DFT results

| Crystal | Symmetry | Theory | Mean atomic volume [Å^3/atom] | expt. |
|---|---|---|---|---|
| β-Sn | I41/amd | rVV10 | 29.6 | volume = 27.06 Å³/atom (298 K, diffraction) |
| SnSi₂O₆ | C222 | PBEsol | 16.2 | - |